Computed values

Q: What does DFT (r2SCAN) give for orthorhombic Ga$_2$Pd$_6$S$_9$ (space group #22)?
A: The calculated energy band gap is 0.69 eV.

Task: estimate the DFT (r2SCAN) result for Pb2Cu3InO7 (space group Pmmm).
Answer: calculated energy band gap 0.00 eV

Task: estimate the DD-RSH-CAM with spin-orbit coupling result for Hg2GeSe4 (space group P-42m).
Answer: calculated energy band gap 1.31 eV
In the lab, Hg2GeSe4 (I-4) shows a band gap of 1.17 eV (powder, UV-vis diffuse reflectance).

Task: estimate the DD-RSH-CAM with spin-orbit coupling result for SrCaTa3NbSi8O28 (space group P1).
Answer: calculated energy band gap 7.44 eV

Task: estimate the hybrid DFT (HSE06) result for TaOF3 (space group I4/m).
Answer: calculated energy band gap 5.80 eV

Task: estimate the DFT (r2SCAN) result for monoclinic Hf$_7$Cs$_2$O$_{15}$ (space group #12).
Answer: calculated energy band gap 5.09 eV

Task: estimate the hybrid DFT (HSE06) result for RbTlIn2Se4 (space group P4/nbm).
Answer: calculated energy band gap 2.15 eV

Task: estimate the hybrid DFT (HSE06) result for Cd4Te3S (space group Pmm2).
Answer: calculated energy band gap 1.35 eV

Q: What does hybrid DFT (HSE06) give for β-CuSCN (space group R3m)?
A: The calculated energy band gap is 3.53 eV.
Measurements on it find a band gap of 3.6 eV (beta, hexagonal (rhombohedral), powder, UV-visible absorption).

Q: What does DD-r²SCANH with spin-orbit coupling give for rhombohedral HgGeF$_6$ (space group #148)?
A: The calculated energy band gap is 7.68 eV.

Task: estimate the DFT (r2SCAN) result for orthorhombic Cr$_7$Cs$_6$Te$_{10}$ (space group #38).
Answer: calculated energy band gap 1.09 eV

Task: estimate the hybrid DFT (HSE06) result for Ba3MgTe2S3 (space group P-62m).
Answer: calculated energy band gap 0.63 eV